Calculated properties

cubic copper(II) sulfide (F-43m) was studied in r2SCAN+rVV10, where its volume equals 17.0 Å³/atom. Experimentally, CuS (P63/mmc) has a volume of 16.97 Å³/atom (diffraction).
rhombohedral calcium nitride bromide (R-3m) was studied in r2SCAN meta-GGA, where its volume equals 20.4 Å³/atom.
trigonal Cr2CCl2 (P-3m1) was studied in r2SCAN+U, where its volume equals 15.6 Å³/atom.
Within r2SCAN+rVV10, orthorhombic CsCuCdS2 (Cmme) is found to have a volume of 26.3 Å³/atom.
Within r2SCAN meta-GGA, Ti4Co5Si2As2 (Cmm2) is found to have a volume of 13.5 Å³/atom.
Rb5Mn6Sb4As2 (I4/mmm) was studied in DFT (PBE), where its volume equals 33.2 Å³/atom.
hexagonal CaMg2GaN3 (P6_3/mmc) was studied in r2SCAN meta-GGA, where its volume equals 12.6 Å³/atom.
tetragonal KCuF4 (P4/mbm) was studied in r2SCAN meta-GGA, where its volume equals 13.7 Å³/atom.
Within DFT (PBE), tetragonal Cr3N2 (I4/mmm) (no spin) is found to have a volume of 9.0 Å³/atom.
Within r2SCAN meta-GGA, La2Al2I (P63/mmc) is found to have a volume of 29.8 Å³/atom. In experiments on La2Al2I (P63/mmc), the volume is 29.14 Å³/atom (diffraction).
Within r2SCAN meta-GGA, hexagonal Ti2SnB (P-6m2) is found to have a volume of 16.4 Å³/atom.
HoMgCu2Zn2 (Imm2) was studied in DFT (PBEsol), where its volume equals 15.8 Å³/atom.
Within r2SCAN meta-GGA, orthorhombic MnNi3Be2 (Cmmm) is found to have a volume of 10.0 Å³/atom.
monoclinic LiBiO2 (Cc) was studied in rev-vdW-DF2, where its volume equals 14.3 Å³/atom. In experiments on LiBiO2 (Ibam), the volume is 14.51 Å³/atom (diffraction).
Within r2SCAN+rVV10, NaCrAs (P4/nmm) is found to have a volume of 19.3 Å³/atom.
CrV2O7 (C2) was studied in r2SCAN+U, where its volume equals 12.7 Å³/atom.
Within r2SCAN meta-GGA, trigonal SrSiTeO6 (P312) is found to have a volume of 12.8 Å³/atom.
rhombohedral Li14Al2Si3 (R-3m) was studied in DFT (PBE), where its volume equals 15.2 Å³/atom.
Within r2SCAN+U, RbNiO3 (P63/mmc) is found to have a volume of 15.1 Å³/atom.
tetragonal Y2Mn2NiSi3 (P4/nmm) was studied in DFT (PBEsol), where its volume equals 15.9 Å³/atom.
Within r2SCAN meta-GGA, rhombohedral Gd2Co17 is found to have a volume of 12.7 Å³/atom. When it is measured, the volume is 13.01 Å³/atom (diffraction).
monoclinic Cs2CrTiCl6 (P2_1/c) was studied in r2SCAN+U, where its volume equals 28.9 Å³/atom.
Nb2FeC (P63/mmc) was studied in r2SCAN meta-GGA, where its volume equals 13.9 Å³/atom.
Within r2SCAN+rVV10, PaCl3F2 (C2/m) is found to have a volume of 26.4 Å³/atom.
Within r2SCAN+rVV10, β-MnS (F-43m) is found to have a volume of 21.0 Å³/atom. Experimentally, it has a volume of 21.95 Å³/atom (diffraction).
triclinic LiThGeF7 (P1) was studied in r2SCAN meta-GGA, where its volume equals 14.5 Å³/atom.
Within r2SCAN meta-GGA, Ni3CdN (Pm-3m) is found to have a volume of 11.1 Å³/atom. When Ni3CdN (Pm-3m) is measured, the volume is 11.40 Å³/atom (diffraction).
Within r2SCAN+rVV10, monoclinic BiAuS2 (C2/c) is found to have a volume of 25.0 Å³/atom.
Within r2SCAN meta-GGA, tetragonal CsZn4P3 (P4/mmm) is found to have a volume of 21.4 Å³/atom. In experiments on CsZn4P3 (P4/mmm), the volume is 21.56 Å³/atom (200 K, diffraction).
cubic Cs2CeI6 (Fm-3m) was studied in DFT (PBE), where its volume equals 50.8 Å³/atom.
tetragonal KCu4Cl5 (I-4) was studied in r2SCAN meta-GGA, where its volume equals 22.4 Å³/atom.
Within r2SCAN meta-GGA, pectolite (NaCa2Si3O8(OH)) is found to have a volume of 12.0 Å³/atom. In experiments on it, the volume is 12.00 Å³/atom (diffraction).